Simulation summary

We ran DSH on AlS2 in P-1 and found that its calculated band gap is 3.3 eV.
We ran RS-DDH on ZnO₂ in Pa3̄, No. 205 (-3% strain applied along the [111] axis) (remark: doubtful: the k-points may have missed a band edge, or a crossing of bands) and found that its calculated band gap is 5.2 eV. As measured, ZnO2 (Pa-3) has a band gap of 4.6 eV (nanostructure, optical absorption).
When YWO₄ in I4₁/a, No. 88 (external pressure of 9 GPa) is calculated with r²SCAN, the calculated band gap is 0.0 eV.
We ran r²SCAN on CaRuFeP₂ in I4̄m2, No. 119 (using the SrRuFeP₂ cell parameters) and found that its calculated band gap is 0.0 eV.
When a sheet of SnS₂ is calculated with HSE06@PBE, the calculated band gap is 2.4 eV.
When TaWNbC₃ in P3m1, No. 156 is calculated with HSE06, the calculated band gap is 0.0 eV.
We ran mBEEF on TiSi2-type TiGe₂ ((010) in-plane biaxial strain of +1%) and found that its calculated band gap is 0.0 eV. As measured, unstrained TiGe2 (Fddd) has a band gap of 0 eV (metallic, no gap).
We ran HSEsol on Cs₃TaSe₄ in I4̄2m, No. 121 and found that its calculated band gap is 3.1 eV.
When infinite-layer SrCuO₂ in P4/mmm, No. 123 is calculated with WC, the calculated band gap is 0.0 eV. Measurements on SrCuO2 (phase not stated) find an optical gap of 1.8 eV (charge-transfer gap).
We ran r²SCAN on Cu₃In₂ in P3̄m1, No. 164 (using the Ni₃In₂ cell parameters) and found that its calculated band gap is 0.0 eV.
We ran GAM on Sr2Co3O3S2 in Pbam (remark: not the ground state) and found that its calculated band gap is 0.0 eV.
When C2H6Hg in P21/c is calculated with HSE06+D3, the calculated band gap is 5.3 eV.
We ran HSEsol on L12 Sc₃In and found that its calculated band gap is 0.0 eV.
We ran SOGGA on Sn3SeTe2 in C2/c (-0.8% biaxial strain in the (001) plane) and found that its calculated band gap is 0.0 eV.
When Ba₂Li₄Sn₂SeS₅Te₂ in Cm, No. 8 is calculated with HSE06, the calculated band gap is 2.6 eV.
When Sc₂Sb₂Se₃Te₃ in Imm2, No. 44 is calculated with GGA-PBEsol, the calculated band gap is 0.0 eV.